DFT results

HSE gives potassium calcium bromide (Cmcm, orthorhombic) ((001) biaxial strain, ε = -1.5%) a theoretical smallest direct gap of 5.702 eV, a strain energy of 1.659 meV/atom and a mean in-plane stress σ$_∥$ (positive = tensile) of -0.550 GPa. r²SCAN gives SrCaPtZn (F-43m, cubic) (remark: without LO-TO splitting) a maximum zone-center phonon frequency (no LO-TO splitting) of 178 1/cm. r²SCAN gives WPt$_2$SSe$_5$ (P3m1, trigonal) (remark: doubtful: it includes the strain energy of another functional's geometry) a ΔH$_f$ of -0.37 eV/atom. SCAN predicts that Sr2SeTe (P4/nmm) has a volume of 39.7 Å³/atom. GLLB-SC predicts that Cs$_2$SeCl$_4$Br$_2$ (I4/mmm, tetragonal) ((001) biaxial strain, ε = -1.5%) has a theoretical smallest direct gap of 3.871 eV. GAM predicts that Ta2CrCu (Fm-3m) has a ΔH$_f$ of 0.21 eV/atom. GGA-PBEsol gives Ba2SrPbSe4 (P2/m) a G$_{Hill}$ of 24.44 GPa, a Young's modulus E in the Hill approximation of 61.97 GPa, a Poisson's ratio ν$_H$ in the Hill approximation of 0.268, a longitudinal wave velocity of the polycrystalline aggregate of 3.664 km s⁻¹ and a polycrystalline transverse sound velocity of 2.064 km s⁻¹. MN15 predicts that hafnium zirconate (I4$_1$/a, tetragonal) has a theoretical band-gap energy of 7.73 eV. LAK predicts that δ-hafnium(III) nitride (+1.2% uniaxial deformation along [111]) has a volume of 11.8 Å³/atom. In the lab, unstrained HfN (Fm-3m) shows a volume of 11.53 Å³/atom (diffraction). GGA-PBEsol predicts that YZrCu$_2$Ga$_2$ (P-6m2, hexagonal) has a resistivity–mean free path product in the basal plane of 16.68 10⁻¹⁶ Ω m², a c-axis resistivity–mean free path product of 13.14 10⁻¹⁶ Ω m², a Poisson's ratio ν$_H$ in the Hill approximation of 0.267, a longitudinal wave velocity of the polycrystalline aggregate of 5.079 km s⁻¹, a polycrystalline transverse sound velocity of 2.864 km s⁻¹ and a Debye temperature from elastic constants of 366.0 K. GGA-PBEsol predicts that CsRbHfCl$_6$ (F-43m, cubic) (remark: doubtful) has a harmonic mean of the directional hole effective masses of 1.732 m_e. r²SCAN predicts that Ti$_2$TaAl$_3$ (P2/m, monoclinic) has a unit-cell edge length a of 3.981 Å, a b-axis lattice constant of 4.080 Å, a c-axis length of 6.289 Å, a crystallographic density D$_x$ of 6.127 g/cm3, an avg. NN distance r$_{NN}$ of 2.807 Å and an average distance from Ta to its 12 nearest neighbors of 2.838 Å. GGA-PBEsol gives Hf2VSSe5 (P3m1) a magnetization M of 0.12 μ_B/atom. HSE gives In$_3$Al$_3$P$_5$Sb (Cm, monoclinic) a theoretical band-gap energy of 1.55 eV. HSEsol gives Zr$_3$Ir$_2$PdAl$_3$ (P-62m, hexagonal) a density of electronic states g(E) within roughly 0.2 eV on either side of the Fermi level of 0.373 states/eV per atom. HSE predicts that MgNi2Al (P4/mmm) has a theoretical band-gap energy of 0.00 eV. PET-MAD-S 1.6 (machine-learned potential) predicts that Sn2Cd3S2Te3 (R-3m) (remark: doubtful: the cell's symmetry or starting geometry may have kept it from a lower structure) has a volume of 26.5 Å³/atom. PET-MAD-S 1.6 (machine-learned potential) gives PdCu$_3$ (I4/mmm, tetragonal) a volume of 12.4 Å³/atom. When PdCu3 (P4/mmm) is measured, the volume is 12.50 Å³/atom (diffraction). DFT-LDA predicts that CoNi2Fe3 (C2/m) has a theoretical band-gap energy of 0.00 eV. GGA-PBEsol predicts that Fr$_2$AgYBr$_2$Cl$_4$ (I4/mmm, tetragonal) has a static dielectric constant ε$_0$ of 11.2. r²SCAN+D4 predicts that LiSrCuF$_6$ (P312, trigonal) (+0.75% uniaxial deformation along [1-100]) has a volume of 13.0 Å³/atom. MS-B86bl gives Y2GaAl (Fm-3m) a volume of 23.4 Å³/atom. GGA-PBEsol predicts that Mg$_3$Sc$_4$Rh (P4/mmm, tetragonal) (remark: doubtful) has a magnetization M of 0.02 μ_B/atom. r²SCAN gives Ti$_3$TaGa$_2$C$_2$ (P3m1, trigonal) a basal-plane resistivity due to electron-phonon scattering at room temperature of 26.25 micro-ohm cm, a c-axis resistivity due to electron-phonon scattering at room temperature of 48.48 micro-ohm cm, a λ of 0.389 and an average distance an electron travels between collisions at room temperature of 8.073 nm.